Pt2Co2SiGe3 (space group Pm) by r2SCAN => volumetric mass density 10.98 g cm⁻³, mean nearest-neighbour distance 2.350 Å, lattice parameter a 5.344 Å, unit-cell parameter b 3.520 Å, unit cell dimension c 6.063 Å, β (conventional cell) 90.55 °
trigonal Zr₂InTe₃ (space group P-3m1) by PBE => volumetric mass density 6.479 g cm⁻³, mean nearest-neighbour distance 3.004 Å, lattice parameter a 4.233 Å, unit cell dimension c 11.23 Å, mean distance between the Te site and its first-shell neighbors 2.944 Å
cubic K₂ReBr₆ by PBE (remark: not the ground state) => volumetric mass density 4.094 g cm⁻³, mean nearest-neighbour distance 2.806 Å, lattice parameter a 10.65 Å, mean distance between the Br site and its first-shell neighbors 2.532 Å [measured: density 4.4 g/cm³ (J1_1 type, X-ray density), a = 10.387 Å (K2PtCl6 type, X-ray powder diffraction)]
tetragonal KLaTi₂O₆ (space group I-42m) by r2SCAN => volumetric mass density 5.157 g cm⁻³, mean nearest-neighbour distance 2.091 Å, lattice parameter a 5.499 Å, unit cell dimension c 7.876 Å, avg. NN distance at the Ti site (6 neighbors) 1.965 Å
orthorhombic NiAs (space group Cmc2₁) by PBE => volumetric mass density 7.636 g cm⁻³, mean nearest-neighbour distance 2.427 Å, lattice parameter a 10.94 Å, unit-cell parameter b 6.312 Å, unit cell dimension c 5.051 Å, shortest interatomic distance involving Ni 2.425 Å [measured: a = 10.857, b = 6.268, c = 5.034 Å (diffraction, on the paper's own axes); NiAs (nickeline, P63/mmc): density 7.78 g/cm³ (specific gravity)]
monoclinic ordered In₀.₅Al₁.₅O₃ (space group Cm) by PBE => volumetric mass density 4.527 g cm⁻³, mean nearest-neighbour distance 1.854 Å, lattice parameter a 12.12 Å, unit-cell parameter b 3.029 Å, unit cell dimension c 6.037 Å, β (conventional cell) 105.1 °
tetragonal La₂NiSiO₆ (space group P4/mmm) by PBE => volumetric mass density 6.821 g cm⁻³, mean nearest-neighbour distance 1.990 Å, lattice parameter a 3.784 Å, unit cell dimension c 7.832 Å, avg. NN distance at the Ni site (4 neighbors) 1.892 Å
tetragonal Pb₂HfSnO₆ (space group I4mm) by PBEsol => volumetric mass density 9.646 g cm⁻³, mean nearest-neighbour distance 2.137 Å, lattice parameter a 5.799 Å, unit cell dimension c 8.268 Å, avg. NN distance at the Hf site (6 neighbors) 2.073 Å